{"compound": "tetragonal Au2Nb3", "space_group": "I4/mmm", "system": "(110)-oriented surface, 7.2 Å thin film", "method": "PET-OMAD-S (machine-learned potential)", "surface energy γ [J/m²]": 1.85}
{"compound": "hexagonal Pd6Ca2As3", "space_group": "P-62m", "system": "(10-10)-oriented surface, 18.9 Å thin film", "method": "rev-vdW-DF2", "remark": "doubtful: it includes the strain energy of another functional's geometry", "surface energy γ [J/m²]": 1.06}
{"compound": "orthorhombic InHg2RbTe4", "space_group": "I222", "method": "r²SCAN+D3(BJ)+SOC", "E_form [eV/atom]": -0.52}
{"compound": "Sr3PtGa3Ge2", "space_group": "P-62m", "system": "(10-10) surface, 12.4 Å film", "method": "GGA-PBEsol", "mean density of states in a window of roughly ±0.2 eV centred on E_F [states/eV per atom]": 0.544}
{"compound": "Zr5Pb3O", "space_group": "P63/mcm", "system": "neutral Pb-on-Zr antisite (17-fold site), 36-atom cell, from the pure elements", "method": "r²SCAN-L", "remark": "doubtful: it includes the strain energy of another functional's geometry", "ΔE_f [eV]": 2.12}
{"compound": "GeO2", "space_group": "Ima2", "system": "Bi substituting for Ge, 1 in 12", "method": "DD-r²SCANH", "remark": "doubtful", "calculated maximum bandgap in the neighbourhood of the Fermi energy [eV]": 4.681, "measured": "undoped GeO2 (rutile, P42/mnm): band gap 4.68 eV (10 K, optical absorption)"}
{"compound": "Sn2SiGeS4Se4", "space_group": "P1", "method": "BEEF-vdW", "remark": "doubtful", "m_h* (harmonic average over directions) [mₑ]": 0.599}
{"compound": "monoclinic VMo3Se5Te3", "space_group": "Pm", "method": "r²SCAN-L", "mean density of states in a window of roughly ±0.4 eV centred on E_F [states/eV per atom]": 0.436}
{"compound": "HfSn2S2Se4", "system": "As substituting for S in a sheet, 1 in 6", "method": "HSE", "remark": "doubtful: the k-mesh, or the interpolation on it, may be too coarse", "electron work function [eV]": 6.29}
{"compound": "orthorhombic Al2Au2U", "space_group": "Cmme", "system": "(110)-oriented surface, 8.5 Å thin film", "method": "GGA-PBEsol", "remark": "not the ground state", "electron work function [eV]": 4.15}
{"compound": "monoclinic Fe4V3TaP4", "space_group": "Pm", "method": "GGA-PBEsol", "calculated band gap [eV]": 0.00}
{"compound": "monoclinic Ti2ZrO6", "space_group": "C2", "system": "neutral missing oxygen atom (VO) (site 2 of 3), 36-atom simulation cell, with respect to the elemental phases", "method": "MACE-MPA-0 (machine-learned potential)", "ΔE_f [eV]": 5.64}
{"compound": "monoclinic RuO2", "space_group": "C2/m", "method": "GGA-PBEsol", "E_form [eV/atom]": -1.03, "measured": "RuO2 (P42/mnm): formation enthalpy -305 kJ/mol, or -1.054 eV/atom"}
{"compound": "monoclinic Sn2CaSe3", "space_group": "C2/m", "system": "(010)-oriented surface, 12.7 Å thin film", "method": "DFT-LDA", "remark": "doubtful: it includes the strain energy of another functional's geometry", "surface energy γ [J/m²]": 0.56}
{"compound": "tetragonal HfGeS", "space_group": "P4/nmm", "system": "(100)-oriented surface, 3.6 Å thin film", "method": "r²SCAN", "electron work function [eV]": 4.52}
{"compound": "hexagonal Ni3N", "system": "aluminum-for-nickel substitution (AlNi), 1 out of 18", "method": "r²SCAN+rVV10", "remark": "doubtful: it includes the strain energy of another functional's geometry", "ΔE_sub [eV]": -0.77}